{"compound": "ScTi2Mn intermetallic", "space_group": "P4/mmm", "method": "DFT-r2SCAN", "volume per atom [Å³ per atom]": 18.6}
{"compound": "silver gallium phosphide (Ag3Ga2P3)", "space_group": "P-4", "method": "r2SCAN+rVV10", "formation enthalpy [eV per atom]": -0.17}
{"compound": "rubidium lithium silver chloride (RbLiAg2Cl4)", "space_group": "I222", "method": "r2SCAN+rVV10", "volume per atom [Å³ per atom]": 24.4}
{"compound": "calcium palladium germanide (Ca2Pd3Ge)", "space_group": "R-3m", "method": "DFT-r2SCAN", "magnetic moment [Bohr magnetons per atom]": 0.00}
{"compound": "Sc2Fe3Ge2Si3", "space_group": "P4/mnc", "method": "DFT-r2SCAN", "remark": "the magnetic order is undecided", "largest atomic magnetic moment [μ_B]": 0.93, "magnetization [T]": 0.00, "absolute spin polarisation at the Fermi level [%]": 0.00}
{"compound": "tetragonal bismuth cobaltate", "space_group": "P4mm", "method": "DFT-HSE06", "calculated electronic band gap [eV]": 2.88, "lab value": "band gap = 1.7 eV (tetragonal perovskite, powder, soft X-ray emission and absorption)"}
{"compound": "Ag3(HSeO4)(SeO4)", "space_group": "P1", "method": "DFT-HSE06", "calculated minimum direct band gap [eV]": 2.96}
{"compound": "Ir6GaPt2Cu3S16", "space_group": "I-42m", "system": "(1 1 4) facet", "method": "DFT-r2SCAN", "remark": "perhaps lowered by a distortion", "surface energy σ [J m-2]": 1.04}
{"compound": "boron bismuthide", "space_group": "Im-3", "method": "r2SCAN+rVV10", "volume per atom [Å³ per atom]": 21.9}
{"compound": "vanadium iron gallium germanide (V5Fe10Ga4Ge)", "space_group": "I4/m", "method": "DFT-r2SCAN", "crystal density [g cm⁻³]": 8.00, "E_compound − E_competing phases [meV/atom]": 38, "cohesive energy per atom [eV per atom]": 4.43, "total DOS at the Fermi energy [per eV per atom]": 0.38}
{"compound": "zirconium vanadium chromium arsenide (Zr3V2CrAs3)", "space_group": "I4/mmm", "method": "DFT-PBEsol", "calculated electronic band gap [eV]": 0.00}
{"compound": "tantalum niobium selenide (TaNb2Se5)", "space_group": "C2221", "method": "r2SCAN+rVV10", "remark": "the magnetic order is undecided", "largest atomic magnetic moment [μ_B]": 1.00, "magnetization [T]": 0.04, "absolute spin polarisation at the Fermi level [%]": 24, "energy change from FM to the most stable non-FM ordering [meV per magnetic atom]": 0.0}